Pb3Cl4Br2 (P-3m1) by r2SCAN → formation energy -1.3 eV per atom
Mg2LuBiO6 (R3) by HSE06 → formation energy -2.4 eV per atom
Cd2HgSe2Te (P3m1) by Stillinger-Weber (force field) → lowest optical phonon frequency at Γ (imaginary shown as negative) 42.48 cm⁻¹
Mn₅O₁₂V₄ (C2/c, monoclinic) by LDA → DOS within ~0.4 eV of E_F 0.817 states/eV per atom, degree of spin polarisation around E_F 37.56 %, largest local spin magnetic moment μ_spin 4.201 μB
CoNiSc₆ (Cmmm, orthorhombic) by PBEsol → volume per atom 19 A^3/atom
Fe₃Ni₂ (P3̄m1, trigonal) by EAM (force field) → G_VRH 16.63 GPa, Young's modulus (Voigt–Reuss–Hill average) 47.53 GPa, elastic tensor component C11 146.6 GPa, elastic tensor component C12 111.2 GPa, elastic tensor component C13 67.47 GPa, elastic tensor component C33 217.9 GPa [lab value: Fe0.60Ni0.40 (alloy, Fm-3m): shear modulus = 72 GPa (paramagnetic-state modulus)]
C₂SiTi (R3m, rhombohedral) by SevenNet-0 (machine-learned potential) (remark: without LO-TO splitting) → maximum zone-center phonon frequency (no LO-TO splitting) 830 cm⁻¹
C₆HfNb₃Si₂ (P3m1, trigonal) by PET-MAD-S 1.6 (machine-learned potential) → volume per atom 13 A^3/atom
VPt4S3Se7 (P3m1) by r²SCAN+D3(BJ) → formation energy -0.5 eV per atom
Al₂As₃Ga₂N (P4̄m2, tetragonal), +0.75% biaxial strain in the (001) plane by r2SCAN → strain component in the direction normal to (001) -0.707 %
PdV₅ (C2/m, monoclinic), -2.25% biaxial strain in the (001) plane, other dimensions held by r2SCAN → mean NN distance 2.517 Å, minimum distance from Pd to its nearest neighbors 2.604 Å, longest Pd bond length in the first coordination shell 2.974 Å
As₂FePdSr (F222, orthorhombic) by PBEsol → DOS within ~0.4 eV of E_F 0.579 states/eV per atom, largest local spin magnetic moment μ_spin 2.264 μB
IrLiMnO₆ (P3̄1c, trigonal) by v2-sregTM (remark: doubtful) → total magnetic moment per atom 0.1 Bohr magnetons per atom
NbZr5N5 (C2/m) by PET-OMAD-S (machine-learned potential) → volume per atom 13 A^3/atom
Ge₂PbSi (Pmm2, orthorhombic), +0.75% biaxial strain in the (001) plane by r2SCAN → volume per atom 26 A^3/atom
C3H3BrN2O3 (P21/m), +1% biaxial strain in the (001) plane by HISS → calculated lowest direct bandgap 4.724 eV
strontium metaniobate (Pbcn, orthorhombic), on the lattice of CaNb2O6 by HSE06 → calculated lowest direct bandgap 5.291 eV [lab value: unstrained SrNb2O6 (P21/c): band gap = 4.18 eV (powder, UV-vis diffuse reflectance absorption edge)]
As₂Cr₃O₂Pb₂ (I4̄m2, tetragonal), -1% biaxial strain in the (001) plane by LDA → DOS within ~0.2 eV of E_F 0.674 states/eV per atom, degree of spin polarisation around E_F 45.10 %, largest local spin magnetic moment μ_spin 2.980 μB
Pd3Se4 (C2/m) by WC → DOS within ~0.2 eV of E_F 0.465 states/eV per atom
Ti5TaRu6 (Cmmm), -2% biaxial strain in the (100) plane by vdW-DF2 → DOS within ~0.4 eV of E_F 0.553 states/eV per atom
NbO₄Tl (P2/c, monoclinic) by HSE06 → CBM effective mass 0.82 m_0
AlB4NP4 (R3m), at 20 GPa by HSE06 → DOS within ~0.2 eV of E_F 0.148 states/eV per atom
SrAuAs (P-6m2), -2.4% biaxial strain in the (0001) plane by HSE03+SOC → DOS within ~0.2 eV of E_F 0.235 states/eV per atom, Fermi velocity averaged over the Fermi surface 4.253 10⁵ m/s, strain energy 18.70 meV per atom, mean in-plane stress σ_∥ (positive = tensile) -5.026 GPa
Cd4SeSPo2 (Fmm2) by r2SCAN → calculated energy band gap 0.2 eV